Within WC, Ag1 As1 Ba1 [P-6m2] is found to have a theoretical band gap of 0.00 eV.
Within GGA-PBEsol, face-centered cubic Ag is found to have a lattice constant a of 4.051 Å, a density of 10.78 g/cm³, a mean distance to the nearest neighbour of 2.864 Å and a mean distance from Ag to its 12 nearest neighbours of 2.864 Å. In experiments on it, a = 4.085 Å and the density is 10524 kg/m³ (298 K, 99.9% Ag).
Within r²SCAN, Al1 Ru2 Si1 [P4/mmm] (2/2 superlattice) (remark: doubtful) is found to have a density of states within about 0.4 eV of the Fermi level of 0.387 states/eV per atom.
antifluorite Li2Se [Fm-3m] (+1.5% biaxial strain in the (001) plane) was studied in PBE+SOC, where its hole mass (harmonic mean over directions) equals 0.587 m_e.
C1 Cd1 N2 [R-3m] (P = 10 GPa) was studied in GGA-PBEsol, where its volume equals 12.0 Å³/atom. In the lab, C1 Cd1 N2 (R-3m) at ambient pressure shows a volume of 13.10 Å³/atom (diffraction).
Mo1 Ru1 Ta1 W1 [F-43m] was studied in GGA-PBEsol, where its elastic constant C44 equals 118.6 GPa, its Drude plasma energy (mean over directions) equals 5.039 eV, its resistivity times mean free path, ρλ (mean over directions) equals 9.231 10⁻¹⁶ Ω m², its Poisson's ratio (Hill average) equals 0.315, its longitudinal speed of sound in a polycrystal equals 5.457 km/s and its transverse speed of sound in a polycrystal equals 2.838 km/s.
Within GGA-PBEsol, B2 ScMg [Pm-3m] is found to have an electron-phonon coupling constant λ of 0.337 and an electrons' mean free path at 300 K of 4.191 nm.
TiNb2N3 [P-6m2] (on the lattice of TiW2N3) was studied in LDA, where its density of states within about 0.2 eV of the Fermi level equals 0.361 states/eV per atom.
Within HSE, B1 Ga1 N1 P1 [P3m1] is found to have a theoretical band gap of 1.46 eV.
CaCd2P2 [P-3m1] was studied in GGA-PBEsol (remark: without LO-TO splitting), where its highest zone-center phonon equals 254 cm-1.
AlB2-type ScB2 [P6/mmm] was studied in GGA-PBEsol, where its volume equals 9.8 Å³/atom. Experimentally, it has a volume of 10.08 Å³/atom (diffraction).
B1 N1 [F-43m] (-1% (110) biaxial strain) was studied in GW (G0W0@PBE), where its theoretical band gap equals 5.96 eV. When unstrained B1 N1 (cubic, F-43m) is measured, the band gap is 6.0 eV.
zinc-blende BP [F-43m] (at 10 GPa) was studied in GGA-PBEsol, where its lattice constant a equals 4.438 Å, its density equals 3.175 g/cm³, its mean distance to the nearest neighbour equals 1.922 Å, its shortest distance from P to its first shell of neighbours equals 1.922 Å, its longest distance from P to its first shell of neighbours equals 1.922 Å and its change in volume equals -5.197 %. In experiments on BP (zinc blende, F-43m) at ambient pressure, a = 4.538 Å (single crystal, 100 K, single-crystal XRD). In experiments on BP (zincblende, F-43m) at ambient pressure, the density is 2.94 g/cm³.
K2 S1 [Fm-3m] was studied in PET-OMAD-S (machine-learned potential), where its shear modulus (Hill average) equals 10.64 GPa, its Young's modulus (Hill average) equals 26.96 GPa, its elastic constant C11 equals 35.65 GPa, its elastic constant C12 equals 11.15 GPa, its elastic constant C44 equals 9.68 GPa and its Poisson's ratio (Hill average) equals 0.267.
cubic CoSe2 (constrained to the RuSe2 lattice) was studied in GGA-PBE, where its magnetic moment equals 0.32 μB/atom.
MoW2 [I4/mmm] (on the lattice of NbW2) was studied in r²SCAN (remark: without LO-TO splitting), where its highest zone-center phonon equals 240 cm-1.